tetragonal In4K(102) slab [I4/mmm] by r²SCAN → surface energy 0.5 J/m²
monoclinic AlZnMgLiS4 [Pc] by r²SCAN → density-of-states mass of the electrons 0.30 mₑ, density-of-states mass of the holes 2.44 mₑ, electrons' least distance to the next band, among the states near their edge 0.62 eV, electron mass in the lightest direction 0.29 mₑ, electron mass in the heaviest direction 0.33 mₑ, distance from the electrons' edge to the other spin's 0.00 eV
cubic AlRuLu2(331) slab [Fm-3m] by r²SCAN → surface energy 1.4 J/m²
Na2ZnSe2 [Ibam] by r2SCAN+rVV10 → bulk modulus 32 GPa
Ba5Ge3O [P4/ncc], (112) surface by r²SCAN (remark: on (112), N next to Ba, H to O) → energy of NH3's fragments side by side in r2SCAN -0.49 eV
tetragonal Ga4Co3(001) slab [I-4m2] by RPBE (remark: on the first side of (001), nearest to Ga, at a higher saddle than the lowest, with the bond at 0.86 Å) → transition-state energy for splitting H2 in RPBE 0.36 eV
monoclinic TiAlGaZnN4 [Pc] by r²SCAN → shear modulus 87 GPa, Young's modulus 225 GPa
AcO [R-3m], (01-12) surface by r2SCAN+rVV10 → work function 3.0 eV
trigonal Al3ScSiC4 [P3m1] by HSE06 → computed least direct gap 2.73 eV
MgCd3Sb8Si2Br16 [P3m1] by rev-vdW-DF2 → computed least direct gap 0.53 eV
orthorhombic GeSi9 [C222_1] by the study of doping limits (r2SCAN+rVV10, against HSE06's band edges) → p-type doping limit above the valence-band top -0.49 eV, n-type doping limit below the conduction-band bottom -0.92 eV
monoclinic Ca7Ag24LiF48 [Cm] by r²SCAN → computed band gap 0.3 eV
monoclinic Bi3O4I [P2/c] by r2SCAN+rVV10 → density 8.29 g/cm³, energy above competing phases 18 meV/atom, cohesive energy 3.83 eV/atom
ScMg3 [Pm-3m], (111) surface by r²SCAN → surface energy 0.9 J/m²
tetragonal SiC3 [I-42d] by r²SCAN → bulk modulus 300 GPa
hexagonal SnTi36Si17N18 [P-6m2] by r²SCAN → energy of formation -1.3 eV per atom
monoclinic TiGa5ZnN7 [Cm] by r²SCAN → density 5.74 g/cm³, cohesive energy 4.58 eV/atom
BiMg2AlMo6O24 [Pc] by HSE06 → computed band gap 3.1 eV
Cs2TiSe3 [C2/m] by r2SCAN+rVV10 → density 4.03 g/cm³, cohesive energy 3.92 eV/atom
trigonal Ti36GaO18 [P3m1] by r²SCAN → bulk modulus 193 GPa
triclinic Fe9Si13O38H9N [P1] by r2SCAN+U+rVV10 → density 2.88 g/cm³, energy above competing phases 37 meV/atom
trigonal In3Pt2 [P-3m1] by r²SCAN → volume 20 Å³ per atom
triclinic GdBi11O30CS5 [P1] by r²SCAN → energy of formation -1.5 eV per atom
delafossite CuGaO2 [R-3m] by r2SCAN+rVV10 → shear modulus 66 GPa, Young's modulus 178 GPa
rhombohedral Al10Mg3Gd12Si6O48 [R-3] by r²SCAN → energy of formation -3.4 eV per atom
Sr2RhH6 [Fm-3m], (331) surface by r²SCAN → surface energy 0.7 J/m²
LiSrGaN2 [P-1] by a fit to the RPA's screening (on r2SCAN's bands) → inverse range of the screening 1.34 Å⁻¹
Ni3Bi2S2 [I213] by r2SCAN+rVV10 → volume 18 Å³ per atom [experiment: Ni3Bi2S2 (C2/m): volume 18.28 Å³/atom (diffraction)]
orthorhombic Ti3SiB4 [Pmmm] by a learned potential, on a structure that the potential relaxed and DFT didn't → volume by a learned potential, on a structure that it relaxed and DFT didn't 9.84 Å³ per atom, formation energy by a learned potential, on a structure that it relaxed and DFT didn't -0.820 eV per atom, energy above rivals by a learned potential, on a structure that it relaxed and DFT didn't 145 meV per atom
rhombohedral TiInSc7Mg2Te14Se2 [R3m] by r2SCAN+rVV10 → volume 31 Å³ per atom
LiMgMnIn13GaAs16 [P1], (010) surface by r2SCAN+rVV10 → surface energy 0.7 J/m²
rhombohedral Ga4Ru3Mn [R-3m] by r²SCAN → volume 14 Å³ per atom